DFT results

Measurements on GaAs0.6Sb0.4 (alloy, F-43m) find a band gap of 0.95 eV (298 K, E0 transition; flash-evaporated films and bulk samples, optical measurement). At the PBE level, Ga5As3Sb2 [Cm] (-3.6% biaxial strain in the (001) plane) shows a calculated minimum direct band gap of 0.252 eV.
When GaAs0.5Sb0.5 (alloy, F-43m) is measured, the band gap is 0.81 eV. At the PBE0 level, tetragonal ordered GaAs0.5Sb0.5 [No. 115] (remark: doubtful: the run may have ended in a false, metastable or unconverged electronic or spin state) shows a calculated band gap Eg of 0.00 eV.
According to mBJ, rhombohedral ordered Na0.5Li0.5NbO3 [No. 146] has a mh* (harmonic average over directions) of 3.342 m_e.
At the MACE-MPA-0 (machine-learned potential) level, rhombohedral LuIn2GaO6 [No. 146] shows an arithmetic mean of the Voigt and Reuss shear moduli of 67.51 GPa, an E_Hill of 177.8 GPa, an elastic constant C11 of 279.4 GPa, an elastic constant C12 of 138.9 GPa, an elastic constant C13 of 104.2 GPa and an elastic constant C33 of 219.8 GPa.
At the r²SCAN level, trigonal Bi3ScO6 [No. 156] shows a calculated minimum direct band gap of 2.015 eV.
At the optB88-vdW level, hexagonal ZrReS2Te2 [No. 187] shows a mean atomic volume of 23.8 Å³/atom.
At the rSCAN level, BaSrHf2O6 [Amm2] shows a mean atomic volume of 14.1 Å³/atom.
According to LDA, tetragonal Ga2AlP3 [No. 119] (uniaxially strained by +1% along [100]) has a calculated band gap Eg of 1.48 eV.
At the WC level, cubic IrSi (iridium monosilicide) [No. 216] shows a calculated band gap Eg of 0.00 eV.
At the PBE level, monoclinic Pd3PtGe2Si2 [No. 6] shows a mass per unit volume of 9.334 g cm⁻³, a mean nearest-neighbor separation of 2.475 angstrom, an a-axis length of 5.698 angstrom, a b-axis lattice constant of 3.600 angstrom, a c lattice constant of 6.207 angstrom and a lattice angle β of the conventional cell of 90.25 °.
Experimentally, SrHfO3 (cubic perovskite, Pm-3m) has a band gap of 6.1 eV. According to PBEsol, orthorhombic SrHfO3 (strontium hafnate) [No. 63] has a calculated band gap Eg of 3.96 eV.
At the PBEsol level, monoclinic Cu4BiAs3S4 [No. 6] (ε_biax = +0.8% in the (001) plane) shows a strain energy of 0.813 meV/atom and an average in-plane stress (tensile positive) of 0.892 GPa.
At the MACE-MPA-0 (machine-learned potential) level, monoclinic YSc2In2N5 [No. 8] (ε_biax = -1% in the (001) plane) shows a mean atomic volume of 12.6 Å³/atom.
When LiI (Fm-3m) is measured, the highest zone-centre phonon is 144 cm⁻¹ (film, far-infrared transmission). According to r²SCAN, rocksalt lithium iodide (pressure: 4 GPa) (remark: without LO-TO splitting) has an ω_max(Γ) of 213 cm^-1.
At the PBEsol level, CuPt-ordered Ga0.5In0.5As shows a mean atomic volume of 25.5 Å³/atom.
At the revTPSS level, monoclinic YSc2GaN4 [No. 8] (remark: doubtful: it includes the strain energy of another functional's geometry) shows a heat of formation of -1.41 eV atom⁻¹.